First-principles data

## LaO6Ru2Sc in R3
MACE-MPA-0 (machine-learned potential) results
elastic stiffness constant C44: 47.45 GPa
ν_VRH: 0.395
speed of sound (longitudinal, polycrystalline): 5.405 km/s
transverse acoustic velocity v_T in polycrystalline form: 2.250 km/s
Debye temperature from elastic constants: 327.7 K

## ordered Ba0.5Sr0.5GeO3 in P4/mmm
MACE-MPA-0 (machine-learned potential) results
elastic stiffness constant C44: 140.3 GPa
ν_VRH: 0.221
speed of sound (longitudinal, polycrystalline): 6.857 km/s
transverse acoustic velocity v_T in polycrystalline form: 4.106 km/s
Debye temperature from elastic constants: 590.6 K

## N8Nb3Ti4Zr in R3m
PET-OMAD-S (machine-learned potential) results
elastic stiffness constant C44: 189.2 GPa
ν_VRH: 0.274
speed of sound (longitudinal, polycrystalline): 8.110 km/s
transverse acoustic velocity v_T in polycrystalline form: 4.523 km/s
Debye temperature from elastic constants: 694.4 K

## gold (Au) in I4/mmm
GGA-PBEsol results
elastic stiffness constant C44: 43.85 GPa

## copper antimony ditelluride (CuSbTe2) in P-4m2
SevenNet-0 (machine-learned potential) results
elastic stiffness constant C44: 2.15 GPa
ν_VRH: 0.454
speed of sound (longitudinal, polycrystalline): 2.926 km/s
transverse acoustic velocity v_T in polycrystalline form: 0.854 km/s
Debye temperature from elastic constants: 90.26 K
experiment: CuSbTe2 (phase not stated): Debye temperature = 175 K

## GaB3N2P2 in P3m1
GFN1-xTB (tight binding) results
elastic stiffness constant C44: 93.17 GPa

## YIn4N5 in I4/m
PET-OMAD-S+D3(BJ) (machine-learned potential) results
elastic stiffness constant C44: 107.6 GPa
ν_VRH: 0.257
speed of sound (longitudinal, polycrystalline): 6.203 km/s
transverse acoustic velocity v_T in polycrystalline form: 3.547 km/s
Debye temperature from elastic constants: 503.8 K

## Cd2SSe in R-3m
PET-MAD-S 1.6 (machine-learned potential) results
elastic stiffness constant C44: 34.04 GPa
ν_VRH: 0.304
speed of sound (longitudinal, polycrystalline): 4.240 km/s
transverse acoustic velocity v_T in polycrystalline form: 2.249 km/s
Debye temperature from elastic constants: 269.0 K

## CoLa2NiSe6 in R-3
MACE-MPA-0 (machine-learned potential) results
elastic stiffness constant C44: 17.58 GPa

## Al in Fm-3m
RPBE results
elastic stiffness constant C44: 38.36 GPa
ν_VRH: 0.304
speed of sound (longitudinal, polycrystalline): 6.838 km/s
transverse acoustic velocity v_T in polycrystalline form: 3.631 km/s
Debye temperature from elastic constants: 476.4 K
experiment: C44 = 28.3 GPa (at room temperature, on a single crystal), Poisson's ratio = 0.34 (pure, soft), longitudinal speed of sound = 6420 m/s, or 6.42 km/s (298 K, rolled), transverse speed of sound = 3.1 km/s (torsion wave in bar), Debye temperature = 428 K (referred to 0 K)

## ordered Ta0.5Nb0.5Si in R-3m
PET-MAD-S 1.6 (machine-learned potential) results
elastic stiffness constant C44: 122.9 GPa

## LiAgO in R3m
MACE-MPA-0 (machine-learned potential) results
elastic stiffness constant C44: 17.36 GPa